In the lab, bulk Ag2Se (P212121) shows a band gap of 0.15 eV. At the PBEsol+D3(BJ) level, the (010) face of disilver selenide (Ag2Se) [Pnma] (slab thickness = 4.8 Å) shows a calculated smallest direct gap of 2.098 eV.
At the HISS+SOC level, the (010) face of IrAsTe [P21/c] (slab thickness = 12.3 Å) shows a calculated smallest direct gap of 0.744 eV.
According to TASK, the (010) face of Cs2HOCl [P21/m] (slab thickness = 9.3 Å) (remark: doubtful: the result may have an error that comes from the set-up or the analysis) has a calculated smallest direct gap of 4.754 eV.
According to DFT-PBEsol, ordered In0.5Al0.5Se [Cc] has a calculated smallest direct gap of 0.880 eV.
At the DFT-HSE06 level, the (100) surface of PbSn4S5 [I4] (13.7 Å film) shows a calculated smallest direct gap of 1.275 eV.
In the lab, bulk TeO2 (alpha-TeO2 (paratellurite), P41212) shows a smallest direct gap of 3.79 eV (powder, diffuse reflectance spectroscopy). According to DFT-HSE06, the (010) face of tellurium(IV) oxide (TeO2) [Fdd2] (slab thickness = 13.2 Å) has a calculated smallest direct gap of 4.833 eV.
At the DFT-HSE06 level, the (110) surface of NaLiZnSe2 [C2/m] (3.8 Å film) shows a calculated smallest direct gap of 3.556 eV.
At the HSE06+D3 level, a 2D sheet of Te2As2S [R-3m] (1 ML) shows a calculated smallest direct gap of 1.466 eV and a hole mass (harmonic mean over directions) of 0.356 m_e.
According to HSEsol, a (101) film of LaOBr (about 14 Å thick) has a calculated smallest direct gap of 4.130 eV.
At the HISS level, the (100) face of AuFr5Br4 [I4/mmm] (slab thickness = 10.3 Å) shows a calculated smallest direct gap of 3.185 eV.
According to DFT-HSE06, the (10-11) surface of Ce2N2Se [P-3m1] (9.1 Å film) has a calculated smallest direct gap of 1.561 eV.
According to DFT-HSE06, the (11-20) surface of Mg2Cd3SeTe4 [R3m] (4.5 Å film) has a calculated smallest direct gap of 3.062 eV.
At the DFT-HSE06 level, the (11-20) surface of KICl2 [P63/mmc] (12.5 Å film) shows a calculated smallest direct gap of 3.247 eV.
At the HISS level, the (0001) face of Ag3Te [P63/mmc] (slab thickness = 4.7 Å) shows a calculated smallest direct gap of 0.972 eV.
According to HISS, a (11-20) film of SrBiO3 (about 12 Å thick (on the ordered crystal's own axes), with S for the outermost O) has a calculated smallest direct gap of 2.287 eV.
According to DFT (LDA), a (10-10) film of Na3Ba3As2Bi (about 7 Å thick (on the ordered crystal's own axes), with Sr for the outermost Ba) (remark: doubtful: the gap is so narrow that the bands may be crossed or inverted) has a calculated smallest direct gap of 0.058 eV.